Calculated properties

* RuAl (001) surface [No. 198], 7.1 Å thick layer: DFT-LDA average nearest-neighbor distance ⟨dNN⟩ 2.458 angstrom, film thickness (nucleus to nucleus) 5.609 angstrom, shortest interatomic distance 2.423 angstrom
* La₂MgIn₉ [No. 164], neutral La self-interstitial (Laᵢ), 36-atom supercell, referenced to the pure elements: SevenNet-0 (machine-learned potential) defect formation energy -1.70 eV
* Ir2Co [Immm]: GGA-PBE (remark: doubtful) total magnetic moment per atom 0.23 Bohr magnetons per atom
* AlAs: GGA-PBE mean atomic volume 23.5 A^3/atom [experiment: volume 22.67 Å³/atom (diffraction)]